Task: estimate the TASK result for CaSrN4 (space group C2) (uniaxial [010] strain of +2%).
Answer: density of states N(E) averaged over approximately EF ± 0.2 eV 0.441 states/eV per atom

In the lab, Fe2B (tetragonal CuAl2-type, I4/mcm) at ambient pressure shows an ordered moment of 1.9 μB (for Fe).
Q: What does optB88-vdW give for tetragonal Fe2B (space group I4/mcm) (external pressure of 8 GPa)?
A: The density of states N(E) averaged over approximately EF ± 0.2 eV is 0.773 states/eV per atom, the degree of spin polarisation around EF is -17.86 % and the maximum atom-resolved spin moment is 1.802 μ_B.

Task: estimate the r2SCAN result for PtTa (space group P4/nmm) ((100) plane strained biaxially by -3%).
Answer: density of states N(E) averaged over approximately EF ± 0.2 eV 0.477 states/eV per atom, mean Fermi velocity ⟨vF⟩ 5.537 10⁵ m/s, E(ε) − E(0) 23.75 meV/atom and average in-plane stress (tensile positive) -7.364 GPa

Task: estimate the OFR2 result for AlInMg6 (space group Amm2) (remark: doubtful).
Answer: density of states N(E) averaged over approximately EF ± 0.2 eV 0.476 states/eV per atom

Task: estimate the r2SCAN result for Nb3Se (space group Pm-3n).
Answer: density of states N(E) averaged over approximately EF ± 0.2 eV 0.587 states/eV per atom

Q: What does HSE06 give for Au2RhY (space group P4/mmm)?
A: The density of states N(E) averaged over approximately EF ± 0.2 eV is 0.112 states/eV per atom.

Task: estimate the HSE12s result for rhombohedral Bi (uniaxial [1-100] strain of +1.5%).
Answer: density of states N(E) averaged over approximately EF ± 0.2 eV 0.047 states/eV per atom, E(ε) − E(0) 1.343 meV/atom and tension-positive uniaxial stress 0.787 GPa

Task: estimate the LDA+U result for PtGdMgGe2 (space group I-4m2).
Answer: density of states N(E) averaged over approximately EF ± 0.2 eV 0.201 states/eV per atom, degree of spin polarisation around EF -8.94 % and maximum atom-resolved spin moment 6.918 μ_B